Relaxed structures from a DFT study of interstitial Mg in Si3N4 (P31c)

They can include metastable forms and reference structures, such as a clean host or a free molecule. Learned potentials proposed many of the starting structures, and made any amorphous part.

A periodic cell (MgN48Si36, charge -3, atomic moments summing to 0.5 μB), relaxed in r2SCAN with forces of up to 0.18 eV/Å left:
85
Lattice="3.8763 -6.7139 5.6197 -7.7525 0 5.6197 -3.8763 -6.7139 -5.6197" pbc="T T T"
N -3.873 -6.754 -3.946
N -2.627 -8.896 -2.598
N -6.356 -6.876 -2.602
N -2.551 -4.663 -2.628
N -5.38 -4.627 -1.531
N -8.854 -6.5 -1.367
N -1.617 -11.117 -1.309
N -4.961 -9.365 -1.286
Si -5.404 -6.259 -1.266
Si -3.47 -8.48 -1.156
N -3.757 -6.799 -1.192
N -0.933 -6.413 -1.229
Si -2.503 -5.626 -1.164
N -1.06 -2.718 -1.246
Mg -5.199 -3.371 -0.061
Si -1.163 -10.014 -0.035
Si -6.169 -9.49 -0.021
Si -0.1 -7.333 0.014
Si -2.285 -2.908 -0.018
Si -7.9 -6.991 0.065
N -6.111 -6.961 0.135
N -2.484 -8.862 0.187
N -2.635 -4.606 0.209
Si -7.805 -4.563 0.516
N -1.13 -10.813 1.497
N -5.479 -9.059 1.524
N -0.931 -7.063 1.538
N -1.613 -2.349 1.5
Si 0.292 -11.766 1.649
Si -2.45 -7.897 1.631
Si -5.385 -7.331 1.64
N -8.754 -7.101 1.635
N -3.752 -6.773 1.643
Si -1.623 -0.623 1.619
Si -10.295 -7.861 1.659
Si -3.507 -5.048 1.66
N -4.948 -4.224 1.714
N -3.842 -11.237 2.524
N -7.697 -4.485 2.479
N 0.067 -4.491 2.463
Si -4.074 -12.941 2.796
Si -2.248 -10.601 2.793
Si -5.173 -10.164 2.802
Si -0.178 -6.166 2.811
Si 1.632 -3.847 2.795
Si -9.09 -3.435 2.839
Si -1.272 -3.448 2.789
Si -7.918 -6.228 2.854
Si -6.061 -3.804 2.851
N -6.477 -11.301 3.01
N -2.591 -8.893 3.016
N -6.259 -6.687 3.009
N 1.461 -6.667 3.038
N -2.521 -4.611 3.005
N -6.508 -2.132 3.009
N -5.017 -9.205 4.227
N -0.973 -6.371 4.344
Si -6.471 -12.357 4.39
Si -3.512 -8.361 4.415
N -3.826 -6.639 4.399
Si -2.496 -5.549 4.449
N -5.585 -4.367 4.421
Si -7.394 -1.735 4.445
Si -5.452 -6.103 4.454
Si 2.27 -6.129 4.465
N 0.178 -8.859 5.184
N -7.561 -8.995 5.329
N -3.864 -2.125 5.34
Si -0.165 -7.287 5.593
Si -5.168 -3.201 5.638
Si -5.869 -9.788 5.679
N -6.741 -11.37 5.756
N -2.7 -8.678 5.82
N -6.251 -6.709 5.848
N -2.654 -4.507 5.805
N 1.457 -6.647 5.872
N -6.494 -2.107 5.853
N -1 -7.014 7.112
N -4.98 -4.058 7.149
Si -2.54 -7.814 7.221
Si -3.517 -4.971 7.236
N -5.569 -8.985 7.251
Si -5.457 -7.266 7.279
N -3.843 -6.656 7.293
N -3.89 -6.773 10.049

A periodic cell (MgN96Si72, charge -2), relaxed in r2SCAN:
169
Lattice="0 13.4278 0 11.6288 6.7139 0 -3.8763 6.7139 -11.2395" pbc="T T T"
Si -1.359 16.875 -11.23
Si 7.562 19.543 -11.234
N -2.889 8.789 -11.078
Si -2.102 10.406 -11.138
N 1.467 20.027 -11.083
N -2.458 13.456 -11.005
N 5.29 13.515 -10.969
N 1.19 15.582 -11.015
N -2.636 18.032 -11.011
N 5.185 17.995 -11.031
N 5.037 22.274 -11.022
N 0.91 11.227 -10.926
Si -0.016 9.367 -10.782
N 2.794 13.092 -9.74
N 6.564 16.039 -9.687
N -1.164 16.069 -9.693
N 2.183 17.825 -9.7
N 6.738 19.828 -9.698
N -1.033 19.872 -9.723
N 6.045 24.539 -9.717
Si 1.243 12.282 -9.6
Si 6.095 12.842 -9.598
Si -1.679 12.91 -9.56
N 7.728 13.403 -9.56
N -0.036 13.459 -9.553
Si 0.299 15.141 -9.592
Si 8.008 15.105 -9.594
Si -2.567 19.028 -9.597
Si 5.214 18.999 -9.614
Si 2.263 19.567 -9.621
N 3.899 20.11 -9.598
Si 4.168 21.832 -9.569
N 2.743 9.255 -9.497
N -1.883 11.224 -9.537
N -0.016 9.042 -8.771
N 3.843 15.641 -8.749
N 7.746 22.402 -8.743
Si 3.615 13.945 -8.458
Si -0.226 7.282 -8.439
Si -1.439 10.058 -8.373
Si -2.312 16.326 -8.422
Si 5.41 16.306 -8.448
Si 2.511 16.694 -8.437
Si 7.506 20.717 -8.422
Si 6.387 23.42 -8.446
Si 1.638 9.641 -8.343
N -2.644 8.816 -8.22
N 1.201 11.318 -8.161
N 5.261 13.425 -8.208
N -2.476 13.531 -8.175
N 1.225 15.55 -8.205
N -2.66 18.02 -8.203
N 5.063 17.993 -8.22
N 1.408 20.181 -8.231
N 5.16 22.224 -8.206
N -1.021 7.06 -6.901
N 6.576 10.81 -6.907
N 2.821 13.718 -6.911
N 6.033 15.733 -6.922
N -1.702 15.765 -6.882
N 2.701 17.524 -6.912
N 6.714 20.443 -6.883
Si 2.223 7.293 -6.784
N 2.097 9.021 -6.793
N -1.168 10.796 -6.828
Si 0.294 11.735 -6.753
Si 8.048 11.731 -6.79
N -0.027 13.435 -6.758
N 7.733 13.431 -6.779
Si -1.651 14.034 -6.757
Si 6.092 14 -6.797
Si 1.297 14.546 -6.794
Si 9.05 14.557 -6.783
Si 4.172 18.445 -6.803
N 3.854 20.147 -6.792
Si 5.186 21.254 -6.785
N 7.748 17.907 -5.953
N 3.852 11.171 -5.921
N -0.019 17.918 -5.949
Si 6.387 16.876 -5.668
Si -0.232 6.175 -5.615
Si 2.496 10.151 -5.564
Si 5.433 10.519 -5.631
Si 3.626 12.865 -5.631
Si -1.364 16.889 -5.617
Si 9.301 17.24 -5.578
Si 1.551 17.254 -5.643
Si 7.524 19.588 -5.614
N 1.414 6.677 -5.399
N 5.064 8.835 -5.401
N 1.221 11.312 -5.37
N 8.985 11.331 -5.404
N 5.273 13.385 -5.418
N 1.189 15.566 -5.418
N 8.94 15.553 -5.391
N 5.112 18.037 -5.424
N 9.161 20.124 -5.378
N 6.569 16.052 -4.173
N -1.167 2.621 -4.102
N -1.044 6.409 -4.087
N 6.082 11.076 -4.117
N 2.811 13.128 -4.111
N 2.172 17.816 -4.124
N 9.909 17.82 -4.052
N 6.717 19.825 -4.083
Si 2.235 6.118 -3.97
N 3.87 6.697 -3.974
Si 4.184 8.401 -3.968
N 2.719 9.33 -4.05
Si 1.295 12.309 -3.959
Si 9.045 12.311 -3.97
Si 6.088 12.807 -3.996
N -0.024 13.425 -3.969
N 7.711 13.418 -3.97
Si 0.301 15.125 -3.99
Si 8.017 15.127 -3.959
Si 5.191 18.996 -3.973
Si 9.977 19.556 -3.95
N 0 8.943 -3.133
N 7.754 8.936 -3.141
N 3.854 15.644 -3.143
Si 5.457 16.267 -2.85
Si -0.238 7.261 -2.794
Si 7.519 7.255 -2.8
Si 1.562 9.597 -2.79
Si 9.326 9.587 -2.816
Si 6.41 9.973 -2.818
Si 3.633 13.952 -2.82
Si 2.505 16.696 -2.836
Si 10.269 16.673 -2.793
N 1.416 6.747 -2.595
N 5.121 8.83 -2.596
N 1.203 11.285 -2.584
N 8.961 11.268 -2.609
N 5.214 13.277 -2.613
N 1.233 15.519 -2.613
N 9.015 15.495 -2.608
N 5.1 17.981 -2.589
N 9.16 20.166 -2.574
N 6.239 15.535 -1.585
N 2.641 4.217 -1.408
N 6.716 7.053 -1.268
N 2.176 9.033 -1.262
N 9.952 9.03 -1.295
N 6.612 10.769 -1.275
N 2.791 13.687 -1.308
N 10.601 13.714 -1.26
Si 6.14 13.918 -1.268
N 10.497 17.453 -1.258
Si 4.145 5.03 -1.205
N 3.881 6.743 -1.177
Si 2.24 7.295 -1.159
Si 5.192 7.857 -1.158
Si 0.295 11.696 -1.16
Si 8.101 11.674 -1.156
N 7.776 13.347 -1.172
N -0.041 13.38 -1.183
Si 1.257 14.514 -1.191
Si 9.043 14.525 -1.155
Si 9.983 7.303 -1.147
N 7.854 18.026 -0.443
N 0.103 4.444 -0.269
N 3.863 11.192 -0.306
Mg 6.431 16.744 -0.081
Si 7.556 6.167 -0.018
Si 10.38 10.136 -0.006
Si 5.444 10.557 -0.001
Si 3.664 12.894 -0.027
Si 9.272 17.261 -0.022

A periodic cell (MgN96Si72, charge -1, atomic moments summing to 0.5 μB), relaxed in r2SCAN:
169
Lattice="0 13.4278 0 11.6288 6.7139 0 -3.8763 6.7139 -11.2395" pbc="T T T"
Si -2.249 10.488 -11.226
Si -1.355 16.864 -11.231
N -2.792 8.824 -11.062
N 1.446 20.055 -11.069
N -2.458 13.425 -11.018
N 5.31 13.538 -10.967
N 1.197 15.568 -11.017
N -2.622 18.034 -11.013
N 5.147 18.003 -11.029
N 5.024 22.294 -11.031
N 0.944 11.184 -10.925
Si 0.102 9.374 -10.751
N 2.814 13.085 -9.745
N -1.16 16.051 -9.699
N 6.581 16.053 -9.7
N 2.184 17.824 -9.707
N 6.729 19.829 -9.704
N -1.025 19.868 -9.725
N 6.074 24.546 -9.721
N -1.793 11.156 -9.638
Si 1.272 12.271 -9.601
Si -1.658 12.882 -9.583
Si 6.114 12.853 -9.601
N -0.02 13.434 -9.569
N 7.749 13.422 -9.574
Si 0.306 15.126 -9.595
Si 8.031 15.121 -9.601
Si -2.559 19.028 -9.598
Si 5.2 19.003 -9.611
Si 2.259 19.565 -9.62
N 3.892 20.118 -9.602
Si 4.171 21.835 -9.571
N 2.735 9.255 -9.511
N 0.006 9.034 -8.785
N 3.853 15.642 -8.757
N 7.757 22.387 -8.75
Si 3.628 13.946 -8.459
Si 6.401 23.417 -8.45
Si -0.217 7.265 -8.437
Si -1.426 10.042 -8.378
Si -2.306 16.322 -8.429
Si 5.421 16.305 -8.449
Si 2.517 16.692 -8.44
Si 7.515 20.703 -8.427
Si 1.659 9.641 -8.328
N -2.638 8.824 -8.219
N 1.215 11.312 -8.162
N 5.275 13.428 -8.212
N -2.468 13.477 -8.193
N 1.233 15.542 -8.211
N -2.657 18.015 -8.209
N 5.069 17.992 -8.222
N 1.415 20.174 -8.225
N 5.164 22.228 -8.212
N -1.016 7.06 -6.904
N -1.167 10.806 -6.855
N 6.584 10.804 -6.91
N 2.83 13.716 -6.915
N -1.7 15.75 -6.893
N 6.046 15.733 -6.924
N 2.706 17.52 -6.913
N 6.722 20.44 -6.889
Si 2.234 7.285 -6.78
N 2.113 9.015 -6.79
Si 0.306 11.736 -6.757
Si 8.054 11.726 -6.793
N -0.018 13.431 -6.767
N 7.741 13.428 -6.786
Si -1.645 14.018 -6.771
Si 6.101 13.999 -6.798
Si 1.307 14.544 -6.794
Si 9.054 14.554 -6.784
Si 4.177 18.44 -6.802
N 3.864 20.143 -6.794
Si 5.193 21.254 -6.79
N -0.016 17.911 -5.952
N 7.75 17.904 -5.954
N 3.858 11.17 -5.925
Si 6.391 16.872 -5.663
Si -0.229 6.168 -5.618
Si 2.506 10.15 -5.561
Si 5.44 10.516 -5.635
Si 3.635 12.864 -5.635
Si -1.362 16.878 -5.625
Si 9.305 17.244 -5.588
Si 1.556 17.251 -5.643
Si 7.526 19.585 -5.615
N 1.416 6.673 -5.401
N 5.07 8.833 -5.405
N 1.225 11.306 -5.373
N 8.991 11.325 -5.409
N 5.281 13.385 -5.42
N 1.195 15.564 -5.417
N 8.949 15.556 -5.398
N 5.115 18.032 -5.421
N 9.167 20.117 -5.387
N 6.572 16.049 -4.162
N -1.164 2.619 -4.105
N -1.041 6.409 -4.09
N 6.085 11.076 -4.12
N 2.817 13.126 -4.116
N 2.173 17.817 -4.117
N 9.92 17.822 -4.066
N 6.721 19.82 -4.082
Si 2.237 6.12 -3.974
N 3.871 6.698 -3.975
Si 4.188 8.4 -3.972
N 2.723 9.329 -4.049
Si 1.302 12.307 -3.965
Si 9.05 12.309 -3.977
Si 6.096 12.806 -4.001
N -0.016 13.423 -3.971
N 7.72 13.42 -3.977
Si 0.302 15.123 -3.992
Si 8.027 15.128 -3.971
Si 5.19 18.998 -3.975
Si 9.985 19.557 -3.958
N 3.849 15.641 -3.152
N 0.003 8.945 -3.141
N 7.756 8.937 -3.141
Si 5.446 16.27 -2.854
Si -0.235 7.265 -2.804
Si 7.527 7.255 -2.804
Si 1.565 9.598 -2.793
Si 9.326 9.592 -2.823
Si 6.408 9.971 -2.823
Si 3.64 13.946 -2.828
Si 2.506 16.687 -2.845
Si 10.275 16.68 -2.801
N 1.415 6.738 -2.595
N 5.122 8.824 -2.598
N 1.217 11.287 -2.586
N 8.961 11.275 -2.609
N 5.224 13.283 -2.619
N 1.229 15.526 -2.608
N 9.005 15.514 -2.61
N 5.082 17.98 -2.591
N 9.173 20.171 -2.579
N 6.15 15.555 -1.532
N 2.642 4.181 -1.375
N 6.723 7.053 -1.271
N 2.175 9.024 -1.264
N 9.956 9.036 -1.299
N 6.604 10.775 -1.282
N 2.811 13.694 -1.305
N 10.593 13.736 -1.269
Si 6.125 13.924 -1.263
N 10.521 17.458 -1.268
Si 4.152 5.019 -1.196
N 3.883 6.727 -1.17
Si 2.242 7.29 -1.167
Si 9.997 7.307 -1.154
Si 5.197 7.848 -1.164
Si 0.315 11.705 -1.164
Si 8.084 11.688 -1.169
N -0.019 13.398 -1.171
N 7.764 13.367 -1.178
Si 1.284 14.524 -1.19
Si 9.035 14.542 -1.163
N 7.908 18.061 -0.469
N 0.035 4.469 -0.301
N 3.869 11.178 -0.31
Mg 6.537 16.774 -0.089
Si 7.582 6.188 -0.023
Si 10.318 10.146 -0.01
Si 5.449 10.541 -0.003
Si 3.66 12.871 -0.028
Si 11.413 12.864 -0.002
Si 9.307 17.276 -0.027

A periodic cell (MgN96Si72, charge -4), relaxed in r2SCAN:
169
Lattice="0 13.4278 0 11.6288 6.7139 0 -3.8763 6.7139 -11.2395" pbc="T T T"
Si -1.323 16.988 -11.237
N -2.997 8.802 -11.125
Si -2.006 10.329 -11.144
N 1.225 11.662 -11.081
Si -0.214 20.006 -11.126
N 1.595 19.957 -11.108
N -2.438 13.483 -11.007
N 5.256 13.492 -10.981
N 1.165 15.673 -11.035
N -2.686 18.04 -11.004
N 5.219 17.992 -11.033
N 5.094 22.266 -11.013
Si -0.046 8.95 -10.728
N 2.847 13.176 -9.682
N 6.568 16.049 -9.673
N -1.166 16.133 -9.698
N 2.215 17.84 -9.687
N 6.769 19.819 -9.703
N 6.037 24.544 -9.712
N -1.735 11.206 -9.6
Si 1.292 12.394 -9.62
Si 6.075 12.847 -9.609
Si -1.635 12.917 -9.585
N 7.708 13.4 -9.559
Si 8.002 15.095 -9.6
Si 0.296 15.213 -9.607
Si -2.601 18.999 -9.576
Si 5.245 19.001 -9.622
Si 2.31 19.573 -9.612
N -1.066 19.733 -9.565
N 3.946 20.117 -9.584
Si 4.202 21.84 -9.576
N 2.793 9.257 -9.48
N -0.028 13.536 -9.532
N -0.003 8.963 -8.698
N 3.866 15.683 -8.711
N 7.755 22.393 -8.739
Si -0.234 7.227 -8.39
Si 1.625 9.643 -8.395
Si -1.39 10.022 -8.413
Si 3.654 13.995 -8.429
Si -2.312 16.335 -8.429
Si 5.432 16.335 -8.434
Si 2.52 16.719 -8.432
Si 7.523 20.709 -8.43
Si 6.403 23.429 -8.446
N -2.638 8.815 -8.231
N 1.183 11.328 -8.222
N -2.463 13.501 -8.187
N 5.284 13.451 -8.197
N 1.232 15.584 -8.204
N -2.722 17.997 -8.182
N 5.093 18.018 -8.211
N 1.427 20.167 -8.219
N 5.186 22.232 -8.202
N -1.16 10.797 -6.86
N 6.568 10.818 -6.897
N 2.835 13.752 -6.899
N -1.693 15.767 -6.89
N 6.058 15.751 -6.913
N 2.714 17.546 -6.9
N 6.727 20.452 -6.886
N -1.025 7.049 -6.845
Si 2.23 7.317 -6.787
N 2.102 9.044 -6.808
Si 0.304 11.739 -6.793
Si 8.035 11.735 -6.773
N -0.012 13.444 -6.765
N 7.743 13.441 -6.769
Si -1.637 14.033 -6.775
Si 6.112 14.019 -6.792
Si 1.304 14.568 -6.803
Si 9.062 14.565 -6.781
Si 4.184 18.47 -6.807
N 3.863 20.168 -6.79
Si 5.198 21.27 -6.787
N 7.762 17.924 -5.955
N 3.852 11.19 -5.924
N -0.011 17.926 -5.931
Si 6.402 16.895 -5.663
Si -0.223 6.181 -5.587
Si 2.494 10.167 -5.58
Si 5.429 10.534 -5.628
Si 3.634 12.884 -5.632
Si -1.364 16.895 -5.622
Si 1.567 17.273 -5.631
Si 9.318 17.252 -5.597
Si 7.533 19.603 -5.615
N 1.423 6.693 -5.394
N 5.069 8.852 -5.403
N 1.223 11.335 -5.392
N 8.986 11.337 -5.397
N 5.281 13.405 -5.42
N 1.195 15.586 -5.423
N 8.944 15.57 -5.393
N 5.129 18.059 -5.436
N 9.172 20.137 -5.39
N 6.576 16.07 -4.172
N -1.174 2.626 -4.112
N -1.036 6.415 -4.065
N 2.719 9.356 -4.056
N 6.085 11.1 -4.122
N 2.816 13.14 -4.122
N 2.186 17.84 -4.111
N 9.921 17.838 -4.068
N 6.72 19.849 -4.091
Si 2.249 6.144 -3.963
N 3.88 6.721 -3.995
Si 4.188 8.426 -3.967
Si 1.296 12.329 -3.972
Si 9.051 12.321 -3.962
Si 6.088 12.828 -3.994
N 7.718 13.432 -3.975
N -0.02 13.451 -3.98
Si 8.022 15.144 -3.954
Si 0.304 15.153 -3.998
Si 5.195 19.014 -3.984
Si 9.981 19.576 -3.957
N 7.751 8.96 -3.163
N 0.006 8.965 -3.14
N 3.859 15.651 -3.132
Si -0.227 7.284 -2.789
Si 7.506 7.284 -2.798
Si 1.566 9.63 -2.788
Si 9.323 9.594 -2.819
Si 6.415 10.004 -2.813
Si 3.625 13.954 -2.81
Si 5.464 16.282 -2.839
Si 2.528 16.726 -2.81
Si 10.276 16.695 -2.797
N 1.425 6.787 -2.599
N 5.127 8.869 -2.607
N 1.178 11.308 -2.601
N 8.975 11.275 -2.609
N 5.222 13.302 -2.616
N 9.036 15.503 -2.614
N 1.214 15.578 -2.624
N 5.085 17.995 -2.624
N 9.145 20.181 -2.59
N 6.284 15.543 -1.598
N 2.688 4.237 -1.377
N 2.715 13.688 -1.366
N 6.716 7.102 -1.268
N 9.933 9.033 -1.299
N 2.174 9.1 -1.254
N 6.62 10.802 -1.28
N 10.632 13.729 -1.256
Si 6.189 13.924 -1.275
N 10.478 17.474 -1.267
Si 4.19 5.104 -1.201
N 3.856 6.824 -1.245
Si 2.243 7.361 -1.163
Si 5.183 7.909 -1.152
Si 0.28 11.714 -1.161
N -0.08 13.391 -1.208
N 7.828 13.355 -1.193
Si 1.213 14.527 -1.232
Si 9.077 14.537 -1.153
Si 9.947 7.302 -1.144
Si 8.122 11.678 -1.148
N 7.813 17.986 -0.409
N 0.142 4.448 -0.265
N 3.841 11.361 -0.272
Si 7.481 6.134 -0.008
Si 10.434 10.124 -0.011
Si 5.397 10.695 -0.011
Si 11.475 12.825 -0.001
Mg 6.239 16.746 -0.036
Si 9.249 17.263 -0.021

A periodic cell (MgN96Si72, charge -3, atomic moments summing to 0.5 μB), relaxed in r2SCAN:
169
Lattice="0 13.4278 0 11.6288 6.7139 0 -3.8763 6.7139 -11.2395" pbc="T T T"
Si -2.045 10.372 -11.171
Si -1.328 16.958 -11.233
Si -0.195 19.896 -11.162
N -2.913 8.789 -11.099
N 1.591 19.929 -11.106
N 1.127 11.493 -11.028
N -2.436 13.463 -11.008
N 5.28 13.517 -10.97
N 1.168 15.657 -11.033
N -2.673 18.033 -11.004
N 5.206 18 -11.034
N 5.065 22.277 -11.018
Si -0.112 8.904 -10.709
N 2.837 13.146 -9.704
N 6.577 16.049 -9.682
N -1.165 16.11 -9.697
N 2.215 17.824 -9.685
N 6.766 19.816 -9.703
N 6.049 24.544 -9.712
N -1.751 11.187 -9.602
Si 1.284 12.349 -9.624
Si 6.091 12.848 -9.602
Si -1.636 12.903 -9.583
N 7.722 13.403 -9.559
Si 8.013 15.1 -9.597
Si 0.3 15.19 -9.605
Si -2.592 18.999 -9.579
Si 5.241 18.999 -9.615
Si 2.309 19.554 -9.607
N -1.057 19.761 -9.597
N 3.939 20.113 -9.584
Si 4.182 21.835 -9.576
N 2.741 9.228 -9.511
N -0.021 13.506 -9.544
N -0.017 8.968 -8.732
N 3.868 15.664 -8.722
N 7.751 22.387 -8.74
Si -0.227 7.219 -8.389
Si 1.627 9.637 -8.375
Si -1.406 10.033 -8.388
Si 3.645 13.975 -8.44
Si -2.313 16.326 -8.428
Si 5.434 16.321 -8.436
Si 2.524 16.701 -8.431
Si 7.525 20.702 -8.429
Si 6.399 23.422 -8.446
N -2.641 8.819 -8.22
N 1.192 11.317 -8.204
N 5.281 13.439 -8.2
N -2.461 13.492 -8.187
N 1.235 15.566 -8.206
N -2.706 17.997 -8.186
N 5.09 18.006 -8.212
N 1.427 20.161 -8.22
N 5.164 22.236 -8.205
N -1.022 7.048 -6.852
N 6.571 10.809 -6.9
N 2.833 13.734 -6.906
N 6.057 15.742 -6.911
N -1.696 15.758 -6.89
N 2.716 17.531 -6.902
N 6.724 20.446 -6.888
Si 2.232 7.301 -6.782
N 2.1 9.03 -6.807
N -1.16 10.798 -6.848
Si 0.308 11.736 -6.78
Si 8.039 11.727 -6.776
N -0.013 13.437 -6.764
N 7.743 13.433 -6.772
Si -1.639 14.025 -6.772
Si 6.109 14.009 -6.793
Si 1.305 14.556 -6.801
Si 9.058 14.558 -6.778
Si 4.185 18.455 -6.803
N 3.864 20.155 -6.789
Si 5.195 21.263 -6.79
N 3.853 11.178 -5.927
N -0.012 17.919 -5.938
N 7.757 17.914 -5.946
Si 6.399 16.881 -5.653
Si -0.224 6.172 -5.588
Si 2.495 10.157 -5.575
Si 5.431 10.525 -5.63
Si 3.633 12.872 -5.636
Si -1.363 16.887 -5.623
Si 9.313 17.249 -5.587
Si 1.564 17.263 -5.636
Si 7.529 19.596 -5.613
N 1.421 6.685 -5.394
N 5.067 8.843 -5.405
N 1.223 11.321 -5.385
N 8.988 11.33 -5.399
N 5.28 13.393 -5.422
N 1.195 15.575 -5.422
N 8.946 15.563 -5.391
N 5.126 18.046 -5.428
N 9.17 20.127 -5.388
N 6.575 16.055 -4.153
N -1.171 2.621 -4.11
N -1.036 6.409 -4.066
N 2.718 9.343 -4.056
N 6.087 11.089 -4.123
N 2.816 13.13 -4.125
N 2.179 17.833 -4.116
N 9.919 17.831 -4.061
N 6.72 19.841 -4.086
Si 2.248 6.135 -3.964
N 3.879 6.712 -3.987
Si 4.188 8.416 -3.968
Si 1.297 12.318 -3.97
Si 9.053 12.313 -3.965
Si 6.092 12.817 -4
N -0.019 13.44 -3.977
N 7.721 13.424 -3.977
Si 0.303 15.141 -3.997
Si 8.028 15.132 -3.96
Si 5.195 19.008 -3.979
Si 9.981 19.569 -3.954
N 7.756 8.952 -3.151
N 0.003 8.955 -3.137
N 3.846 15.646 -3.148
Si -0.224 7.274 -2.789
Si 7.512 7.275 -2.796
Si 1.566 9.617 -2.788
Si 9.328 9.592 -2.818
Si 6.416 9.994 -2.815
Si 3.629 13.948 -2.824
Si 5.443 16.278 -2.84
Si 2.516 16.716 -2.823
Si 10.274 16.688 -2.795
N 1.427 6.774 -2.595
N 5.127 8.856 -2.606
N 1.189 11.298 -2.596
N 8.974 11.273 -2.607
N 5.226 13.298 -2.623
N 9.019 15.507 -2.606
N 1.215 15.562 -2.619
N 5.089 17.99 -2.615
N 9.153 20.178 -2.583
N 6.164 15.546 -1.532
N 2.678 4.23 -1.391
N 2.736 13.676 -1.363
N 6.717 7.089 -1.263
N 9.95 9.035 -1.297
N 2.181 9.08 -1.255
N 6.618 10.795 -1.281
N 10.627 13.726 -1.254
Si 6.172 13.912 -1.271
N 10.494 17.463 -1.264
Si 4.185 5.079 -1.194
N 3.87 6.797 -1.219
Si 2.25 7.341 -1.161
Si 5.187 7.899 -1.153
Si 0.292 11.707 -1.161
Si 8.113 11.683 -1.155
N -0.063 13.388 -1.197
N 7.815 13.364 -1.196
Si 1.232 14.517 -1.227
Si 9.074 14.536 -1.151
Si 9.966 7.306 -1.146
N 7.858 18.026 -0.432
N 0.131 4.441 -0.268
N 3.845 11.331 -0.27
Mg 6.371 16.79 -0.054
Si 7.529 6.166 -0.01
Si 10.405 10.137 -0.009
Si 5.41 10.669 -0.007
Si 11.469 12.825 0
Si 9.274 17.268 -0.021

A periodic cell (MgN48Si36, charge -2), relaxed in r2SCAN with forces of up to 0.35 eV/Å left:
85
Lattice="3.8763 -6.7139 5.6197 -7.7525 0 5.6197 -3.8763 -6.7139 -5.6197" pbc="T T T"
N -3.922 -6.994 -4.001
N -2.624 -8.927 -2.627
N -6.355 -6.784 -2.632
N -2.743 -4.36 -2.394
N -8.797 -6.518 -1.358
N -1.686 -11.137 -1.335
N -5.029 -9.36 -1.326
Si -3.559 -8.42 -1.258
N -1.082 -6.422 -1.335
N -3.908 -6.721 -1.217
Si -5.566 -6.213 -1.208
Si -2.609 -5.58 -1.167
N -5.757 -4.526 -1.18
N -1.111 -2.604 -1.243
Si -8.009 -7.329 -0.056
Si -1.408 -10.019 -0.019
Si -6.165 -9.628 -0.042
Si -0.268 -7.295 -0.043
Si -5.327 -3.365 -0.013
Si -2.264 -2.971 0.004
N -2.639 -8.771 0.123
N -6.366 -6.834 0.179
N -2.668 -4.633 0.261
N -1.426 -10.921 1.363
N -5.571 -9.06 1.485
N -8.802 -7.071 1.489
N -1.096 -6.992 1.469
N -5.075 -4.089 1.546
N -1.804 -2.402 1.54
Mg 0.293 -11.823 1.565
Si -10.329 -7.93 1.601
Si -2.636 -7.824 1.564
Si -5.549 -7.336 1.605
N -3.947 -6.698 1.598
Si -3.608 -5.021 1.65
Si -1.641 -0.665 1.61
N -7.828 -4.486 2.492
N -0.022 -4.518 2.461
N -3.84 -11.198 2.558
Si -4.078 -12.879 2.771
Si -2.149 -10.443 2.826
Si -5.171 -10.164 2.777
Si -8.018 -6.185 2.757
Si -0.214 -6.221 2.751
Si 1.574 -3.894 2.765
Si -6.25 -3.839 2.793
Si -1.374 -3.495 2.789
Si -9.146 -3.361 2.805
N -6.469 -11.332 2.949
N -2.892 -8.811 2.916
N 1.473 -6.629 2.947
N -6.374 -6.703 2.979
N -2.656 -4.639 3.025
N -6.57 -2.145 2.979
Si -0.052 -9.41 3.248
N -5.104 -9.245 4.262
N -1.036 -6.482 4.287
N -5.601 -4.429 4.296
Si -6.384 -12.286 4.402
Si -3.629 -8.4 4.39
N -3.914 -6.701 4.44
Si -5.549 -6.155 4.407
Si 2.272 -6.143 4.424
Si -2.566 -5.632 4.425
Si -7.408 -1.677 4.436
N -0.017 -9.069 5.231
N -7.771 -8.98 5.327
N -3.871 -2.302 5.252
Si -6.162 -9.632 5.569
Si -0.219 -7.312 5.573
Si -5.215 -3.327 5.568
N -6.325 -11.278 5.707
N -2.633 -8.821 5.756
N 1.423 -6.845 5.758
N -6.372 -6.731 5.795
N -2.637 -4.606 5.791
N -6.465 -2.172 5.776
N -5.415 -9.006 7.044
N -1.009 -7.07 7.097
N -5.029 -4.143 7.094
Si -2.563 -7.855 7.208
Si -5.486 -7.29 7.193
N -3.855 -6.714 7.208
Si -3.533 -5.024 7.219
N -3.846 -6.697 10.037
